InPTeZn (No. 160) / MACE-MPA-0+D3(BJ) (machine-learned potential) / highest zone-center phonon frequency of the computed cell 328.2 cm^-1
Be₂SSe (No. 115), -1% biaxial strain in the (100) plane / r2SCAN / lowest Γ-point phonon frequency excluding acoustic modes (imaginary reported as negative) 192.3 cm^-1 / directionally averaged lattice thermal conductivity κL at 300 K 83.31 W m⁻¹ K⁻¹ / 300 K lattice thermal conductivity (LTC) transverse to the c axis 89.92 W m⁻¹ K⁻¹ / κL along the c axis at 300 K 70.09 W m⁻¹ K⁻¹ / orientation-averaged phonon thermal conductivity at 300 K for isotopically pure material 109.8 W m⁻¹ K⁻¹
spinel CdIn₂O₄ (No. 227), +0.5% uniaxial strain along [001] / PBEsol (remark: without LO-TO splitting) / ω_max(Γ) 580 cm^-1
RbSrCO3F (P-6m2), +1% biaxial strain in the (10-10) plane / PET-OMAD-S (machine-learned potential) / volume per atom 16.6 Å3/atom [lab value: unstrained RbSrCO3F (P-6m2): volume = 16.65 Å³/atom (293 K, diffraction)]
AlCuTe₂ (No. 6) / rev-vdW-DF2+U (remark: doubtful) / hole effective mass (harmonic mean over directions) 0.300 m_e
fluorite-type AuIn₂, +1.6% uniaxial strain along [111] / r2SCAN / calculated band gap 0.00 eV [lab value: unstrained AuIn2 (Fm-3m): band gap = 0 eV (a metal, no gap)]
S₂Si (No. 33), +1.5% biaxial strain in the (001) plane / HSE06 / cell length a 5.983 Å / b-axis lattice constant 7.995 Å / cell length c 5.783 Å / calculated density 2.214 g/cc / avg. NN distance rNN 2.130 Å / shortest S–neighbor distance in the first coordination shell 2.130 Å [lab value: unstrained S2Si (orthorhombic, Ibam): density = 2.04 g/cm³]
AsCuGeS (No. 160) / PBEsol / lowest Γ-point phonon frequency excluding acoustic modes (imaginary reported as negative) 61.70 cm^-1 / directionally averaged lattice thermal conductivity κL at 300 K 17.68 W m⁻¹ K⁻¹ / 300 K lattice thermal conductivity (LTC) transverse to the c axis 18.71 W m⁻¹ K⁻¹ / orientation-averaged phonon thermal conductivity at 300 K for isotopically pure material 18.07 W m⁻¹ K⁻¹
Na₃S₄Ta (No. 121) / SevenNet-0 (machine-learned potential) / elastic modulus C44 6.63 GPa / VRH Poisson's ratio 0.389 / polycrystalline longitudinal sound velocity 3.277 km/s / polycrystalline transverse sound velocity 1.395 km/s / Debye temperature from elastic wave velocities 153.1 K
NaMgBi (R-3m) / r2SCAN / calculated density 4.749 g/cc / avg. NN distance rNN 3.013 Å / cell length a 4.938 Å / cell length c 25.46 Å / average of the 8 shortest interatomic distances from the Bi site 3.082 Å
As₂Be₃H₃SbSr₃ (No. 146) / PET-OMAD-S (machine-learned potential) / volume per atom 16.7 Å3/atom
CdCo₂Pt₈Zn (No. 139) / PBEsol / enthalpy of formation -0.17 eV/atom
F₂KLi (No. 12) / HSE06 / calculated band gap 8.21 eV
AgCuMgSnTe₄ (No. 82), -1% uniaxial strain along [001] / r2SCAN+D3(BJ)-ATM / volume per atom 31.2 Å3/atom
Cl₃Cu₂IZn (No. 8) / r2SCAN / volume per atom 24.1 Å3/atom
Al₄CuNiRh₆ (No. 139) / LDA / total magnetic moment per atom 0.13 μB/atom
AsGa₃P₂ (No. 156), -1.5% biaxial strain in the (0001) plane / HSE06 / calculated min. direct gap 2.298 eV
Cd3ZnS2Te2 (P3m1), at 4.5 GPa / Stillinger-Weber (force field) / volume per atom 25.9 Å3/atom
Ca2AgSb (Fm-3m) / PET-MAD-S 1.6 (machine-learned potential) / enthalpy of formation -0.74 eV/atom
CaTlO6I (P312) / r2SCAN+D3(BJ)-ATM (remark: doubtful) / hole effective mass (harmonic mean over directions) 4.244 m_e
Al₂SSeTe (No. 9) / SevenNet-l3i5 (machine-learned potential) / volume per atom 29.5 Å3/atom
BCTi (No. 194), on the lattice of ScBC / r2SCAN+D3(BJ)-ATM / density of electronic states g(E) within roughly 0.2 eV on either side of the Fermi level 0.542 states/eV per atom / direction-averaged Drude plasma frequency 6.184 eV / ωp (basal plane) 6.046 eV / free-carrier plasma energy in the c direction 6.451 eV / ⟨ρλ⟩ (orientational average) 6.627 10⁻¹⁶ Ω m² / basal-plane resistivity scaling figure of merit (ρ0λ) 7.086 10⁻¹⁶ Ω m²
KO₃Ta (No. 65) / r2SCAN (remark: without LO-TO splitting) / ω_max(Γ) 818 cm^-1 [lab value: KO3Ta (Pm-3m): highest zone-centre phonon = 543 cm⁻¹ (powder, 300 K, infrared reflectivity)]
FrRbAg2Te2 (P-3m1), +3.38% shear strain between [11-20] and [1-100] / HSE06 / avg. NN distance rNN 3.151 Å / shortest Rb–neighbor distance in the first coordination shell 3.766 Å / distance from rubidium to the furthest atom in its first coordination sphere 3.868 Å